Simulation summary

Within HSE06 hybrid DFT, Al3GaAs2PSb [No. 8] is found to have a computed minimum direct band gap of 1.220 eV. Within HSE06 hybrid DFT, Ta2Hf3Sc [No. 189] (remark: doubtful: it includes the strain energy of another functional's geometry) is found to have an E_form of 0.15 eV per atom. ScAlO3 [P21/m] was studied in vdW-DF-C09, where its computed minimum direct band gap equals 4.973 eV. Within r2SCAN meta-GGA, TlLa2RbSe4 [No. 187] is found to have a hole effective mass mh* harmonically averaged over directions of 1.097 m_0. ZnPd2V [No. 123] was studied in PET-OMat-S (machine-learned potential), where its single-crystal elastic constant C44 equals 88.75 GPa, its isotropic Poisson ratio (VRH) equals 0.317, its isotropic aggregate VP equals 5.179 km s⁻¹, its transverse wave speed cT in a polycrystalline solid equals 2.681 km s⁻¹ and its Debye temperature from elastic constants equals 367.9 K. Within DFT (PBEsol), AgCuV10 [No. 12] is found to have a transverse wave speed cT in a polycrystalline solid of 3.056 km s⁻¹ and a Debye temperature from elastic constants of 433.0 K. Al2GaP3 [No. 156] was studied in DFT (PBEsol), where its lowest Γ-point phonon frequency excluding acoustic modes (imaginary reported as negative) equals 79.85 cm^-1, its average lattice thermal conductivity at room temperature equals 44.78 W/m-K, its κ_lat ⊥ c at room temperature equals 50.46 W/m-K, its κL along the c axis at room temperature equals 33.42 W/m-K and its mean κ_lat of the monoisotopic crystal at room temperature equals 45.79 W/m-K. Within PET-OMAD-S (machine-learned potential), Hf2RuCu [Fm-3m] (+1.6% uniaxial strain along [110], other dimensions held) is found to have a lowest Γ-point phonon frequency excluding acoustic modes (imaginary reported as negative) of 81.28 cm^-1. Nb2RuMo [C2/m] was studied in r2SCAN meta-GGA, where its volume per atom equals 16.2 Å³/atom. K2I2BrCl [No. 1] was studied in PET-MAD-S 1.6 (machine-learned potential), where its volume per atom equals 39.5 Å³/atom. Zr3SSe5 [No. 156] was studied in rVV10, where its volume per atom equals 25.6 Å³/atom. SrCsH2F [No. 123] (under 1.5 GPa pressure) was studied in DFT (PBEsol), where its volume per atom equals 20.6 Å³/atom. GaZr6Si [No. 200] was studied in PET-OMat-S (machine-learned potential), where its lowest Γ-point phonon frequency excluding acoustic modes (imaginary reported as negative) equals 97.77 cm^-1. SnIn2S5 [No. 1] was studied in r2SCAN meta-GGA, where its hole effective mass mh* harmonically averaged over directions equals 0.904 m_0. Within bond-order (force field), zinc telluride [No. 181] (biaxially strained by +2.4% in the (11-20) plane, cell otherwise fixed) (remark: doubtful: it relaxed to a cell whose proportions differ from the given one's by over 8%; without LO-TO splitting) is found to have a top zone-centre optical mode of 236 cm^-1. Experiment gives unstrained ZnTe (zinc blende, F-43m) a highest zone-centre phonon of 177 cm⁻¹ (single crystal, 300 K, off-resonance Raman). Within HSE06 hybrid DFT, PNO [No. 9] (biaxially strained by +3% in the (001) plane, cell otherwise fixed) is found to have a mean nearest-neighbour distance of 1.565 Å, a shortest center-to-vertex distance in the N coordination polyhedron of 1.551 Å and a maximum first-shell bond length around nitrogen of 1.552 Å. Within DFT-LDA, Ga3InZn2O8 [No. 166] is found to have a computed bandgap of 1.99 eV. In4AlAs2Bi3 [No. 44] was studied in PET-OMAD-S (machine-learned potential), where its volume per atom equals 32.5 Å³/atom. HfAgGa2 [P4/mmm] was studied in vdW-DF3-opt1, where its E_form equals -0.33 eV per atom. Within LMBJ, cubic magnesium peroxide is found to have a computed bandgap of 7.03 eV. In the lab, MgO2 (Pa-3) shows an optical gap of 4.41 eV (nanostructure, UV-Vis absorption). Within r2SCAN-L, NiLaO3 [No. 74] (+2.25% shear, axes [010] and [001]) is found to have a computed bandgap of 0.00 eV. Measurements on unstrained NiLaO3 (phase not stated) find a band gap of 0 eV (metallic, no gap). Ca4SOF4 [No. 12] was studied in DFT (PBEsol), where its arithmetic mean of the Voigt and Reuss shear moduli equals 39.96 GPa, its E_VRH equals 102.5 GPa, its isotropic Poisson ratio (VRH) equals 0.283, its isotropic aggregate VP equals 6.528 km s⁻¹ and its transverse wave speed cT in a polycrystalline solid equals 3.593 km s⁻¹. Within DFT (PBEsol), Zn3Pd2Sc [No. 191] is found to have a phonon-induced electrical resistivity parallel to the basal plane at room temperature of 20.32 micro-ohm cm, a ρph(300 K) along c of 9.376 micro-ohm cm, a λ of 0.463 and an electron MFP at room temperature of 7.124 nm. CoFeTiSi [No. 216] was studied in HSE06 hybrid DFT (remark: doubtful), where its net spin moment equals 0.25 Bohr magnetons per atom. When it is measured, the saturation moment per atom is 0.3108 μB (magnetometry).